## Cr in Im-3m
HSEsol results
isotropic shear modulus: 117 GPa
Young's modulus (isotropic average): 259 GPa
polycrystalline Poisson's ratio ν: 0.107
elastic stiffness c11: 274 GPa
elastic stiffness c12: 27.7 GPa
elastic stiffness c13: 27.7 GPa
experimental value: shear modulus 115.4 GPa, Young's modulus 279 GPa (300 K, bulk), Poisson's ratio 0.21 (293 K), C11 346 GPa (single crystal), C12 67.8 GPa (bcc, single crystal, 298 K)

## fangite (Tl3AsS4), structure relaxed with r2SCAN+rVV10
PBE0 results
theoretical minimum vertical gap between the valence and conduction bands: 2.88 eV
experimental value: band gap 1.8 eV

## B33 HfPt
LDA results
cell volume per atom: 17.9 Å³ per atom
experimental value: HfPt (Pm-3m): volume 16.85 Å³/atom (diffraction)

## cubic PrH2
r2SCAN+D3 results
E_form: -0.74 eV per atom
experimental value: formation enthalpy -49.7 kcal/mol, or -0.718 eV/atom (dissociation pressure)

## Ba2YGaTe5 (barium yttrium gallium telluride) in Cmc21, structure relaxed with r2SCAN+rVV10
an optimally tuned hybrid with spin-orbit coupling results
theoretical minimum vertical gap between the valence and conduction bands: 1.29 eV
experimental value: band gap 1.08 eV (powder, diffuse reflectance)

## cubic BaF2 in Fm-3m
revTPSS results
isotropic shear modulus: 24.9 GPa
Young's modulus (isotropic average): 65.1 GPa
polycrystalline Poisson's ratio ν: 0.307
elastic stiffness c11: 89.4 GPa
elastic stiffness c12: 39.9 GPa
elastic stiffness c13: 39.9 GPa
experimental value: shear modulus 25.5 GPa, Young's modulus 65 GPa (cubic, 293 K, polycrystal average from single-crystal data), Poisson's ratio 0.31 (cubic, polycrystal, 293 K), C11 91.99 GPa (single crystal, 298 K), C12 40.02 GPa (fluorite, single crystal, 300 K, ultrasonic)

## orthorhombic ZnSiN2 in Pna21
PBE+D3 results
E_form: -0.86 eV per atom

## zincblende ZnTe
r2SCANh results
E_form: -0.62 eV per atom
experimental value: formation enthalpy -28.1 kcal/mol (298 K)

## sigma-Ta2Al
HSE06 results
E_form: -0.33 eV per atom
experimental value: formation enthalpy -34.2 kJ/mol (298 K, Knudsen effusion mass spectrometry)

## CsSbS2 in P21/c
RPBE results
E_form: -0.73 eV per atom

## cubic diamond (C), at the r²SCAN equilibrium geometry
G0W0 and the Wannier-Mott model, for the lowest exciton, which may be dark or indirect results
remark: estimated for the indirect exciton, with the direct one at 7.53 eV, and with the binding by the Wannier–Mott model
theoretical optical (excitonic) gap: 5.69 eV
experimental value: band gap 5.47 eV (diamond)

## MnB4 (manganese boride) in P21/c
vdW-DF-cx results
lattice constant a: 5.420 Å
b-axis length: 5.352 Å
unit-cell edge length c: 5.455 Å
β angle: 114.76 degrees
experimental value: a = 5.476, b = 5.367, c = 5.502 Å (monoclinic, Peierls-distorted, single crystal, 300 K, P21/c setting, single-crystal X-ray diffraction, on the paper's own axes)

## Na2Ti3O7 (sodium titanium oxide) in P21/m
B3LYP results
remark: the highest of several in any direction
ωLO(q → 0): 955 1/cm

## FeOCl in Pmmn
optB88-vdW results
elastic stiffness c33: 35.0 GPa
elastic stiffness c44: 12.6 GPa
elastic stiffness c66: 46.5 GPa

## BiTaO4 in Pnna, on the r2SCAN structure
HLE17 results
theoretical energy band gap: 3.49 eV
experimental value: BiTaO4 (P-1): band gap 3.06 eV (powder, UV-vis diffuse reflectance)

## Ba2NiWO6 in Fm-3m
HSEsol results
theoretical minimum vertical gap between the valence and conduction bands: 4.60 eV
experimental value: band gap 3.2 eV (powder, UV-visible diffuse reflectance)